First-principles data

Compound, Space group, System, experiment, Functional, Remark, Result
Rh3P3ICl5, P31m, -, -, M08-HX, -, calculated Eg 4.89 eV
AgAlO2, P6_3/mmc, +1% uniaxial strain along [0001], "unstrained AgAlO2 (3-layer polytype, R-3m): highest zone-centre phonon 711 cm⁻¹ (powder, Raman)", r2SCAN meta-GGA, without LO-TO splitting, highest Γ-point phonon frequency 799 cm⁻¹
Y2S, P63mc, -, -, GGA-PBEsol, doubtful, electrical resistivity at 300 K 78.2 μΩ cm
MgLa2SiO6, R-3, -, -, PET-OMat-S (machine-learned potential), -, volume 11.3 Å3/atom
Al3P2Sb, Cm, -, -, PET-OMAD-S (machine-learned potential), -, volume 23.0 Å3/atom
NaAu3HfTe4, P-43m, -, -, SevenNet-l3i5 (machine-learned potential), without LO-TO splitting, highest Γ-point phonon frequency 185 cm⁻¹
YAlN2, P2/m, -, -, GGA-PBEsol, -, hole effective mass (harmonic mean over directions) 0.392 m₀; shear modulus (VRH average) 112.5 GPa; Young's modulus (Voigt–Reuss–Hill average) 279.8 GPa; Poisson's ratio νH in the Hill approximation 0.243; isotropic aggregate VP 8.000 km s⁻¹
LiNbO3-type ZnTiO3, R3c, +1.6% uniaxial strain along [1-100], "unstrained ZnTiO3 (LiNbO3 type, R3c): a = 5.095, c = 13.718 Å; unstrained ZnTiO3 (R-3): density 5.16 g/cm³", r2SCAN meta-GGA, -, unit cell dimension a 5.135 Å; lattice parameter c 13.70 Å; density ρ 5.194 g cm⁻³; average distance from each atom to its closest neighbor 1.887 Å; shortest center-to-vertex distance in the O coordination polyhedron 1.852 Å; longest O bond length in the first coordination shell 2.264 Å
FeMn4, I4/m, at 8 GPa, -, r2SCAN+SOC, -, magnetization M 0.00 Bohr magnetons per atom
CoRu3, C2/m, -, -, HSE12s, -, lowest zone-center optical phonon frequency (negative if imaginary) 110.4 cm⁻¹
Tl2ZrF6, P-3m1, +1% biaxial strain in the (0001) plane, -, HSE06 hybrid DFT, -, calculated Eg 6.08 eV
Ta2V4N3, C2/m, -, -, vdW-DF3-opt1, -, formation enthalpy -1.10 eV/atom